Simulation summary

| Crystal | Space group | System | experimental value | Method | V/N [Å3/atom] |
|---|---|---|---|---|---|
| TaCoNi | Cmcm | - | - | SCAN+rVV10 | 12.5 |
| SrSnSb2O8 | C2/m | - | - | DFT (PBEsol) | 14.9 |
| Ge3SiC2 | Imm2 | - | - | PET-OMAD-S (machine-learned potential) | 15.2 |
| YLuN2 | P-3m1 | -1.2% biaxial strain in the (0001) plane | - | PET-MAD-S 1.6 (machine-learned potential) | 13.7 |
| Ca2ZnTe3 | Immm | - | - | DFT (PBEsol) | 28.6 |
| Pt2Mo-type VNi2 | Immm | +3.6% biaxial strain in the (001) plane | unstrained VNi2 (Immm): volume 11.57 Å³/atom (diffraction) | DFT (PBEsol) | 11.5 |
| La4Pd3Rh | P-1 | - | - | HISS | 25.4 |
| Nb7Ni | Im-3m | - | - | r2SCAN meta-GGA | 17.0 |
| Pd2AuTl | Pm-3m | - | - | DFT (PBEsol) | 16.8 |
| Ni5ZnAl2 | Cmmm | - | - | DFT (PBEsol) | 11.2 |
| WCrO6 | P4/nmm | - | - | DFT (PBEsol) | 13.9 |
| VPd3 | P63/mmc | - | VPd3 (I4/mmm): volume 14.34 Å³/atom (diffraction) | rVV10 | 15.1 |
| GaB3N4 | Imm2 | - | - | r2SCAN+D4 | 10.4 |
| fluorite-type PtAl2 | Fm-3m | - | volume 17.20 Å³/atom (diffraction) | DFT-LDA | 16.8 |
| FePtF6 | P-31c | no spin | - | HSE06 hybrid DFT | 11.3 |
| MgCd4Zn3Te8 | P3m1 | - | - | PET-MAD-S 1.6 (machine-learned potential) | 32.4 |
| Ni2BC | Cc | - | - | r2SCAN meta-GGA | 8.1 |
| SiGe | P-4m2 | +1.5% biaxial strain in the (100) plane | - | AM05 | 22.0 |
| Ir2Co7Ni | P3m1 | at 20 GPa | - | DFT (PBEsol) | 10.6 |
| SnMoSe4 | Cm | - | - | r2SCAN+rVV10 | 23.4 |
| Tl4SSe | C2/m | - | - | rVV10 | 32.3 |
| hexagonal ZnIn2S4 | P-3m1 | - | volume 22.63 Å³/atom (diffraction) | rev-vdW-DF2 | 23.4 |
| NbCo3 | I4/mmm | - | - | PET-OMat-S (machine-learned potential) | 12.3 |
| Sr3HgSb2O9 | P-3m1 | - | - | DFT (PBEsol) | 14.2 |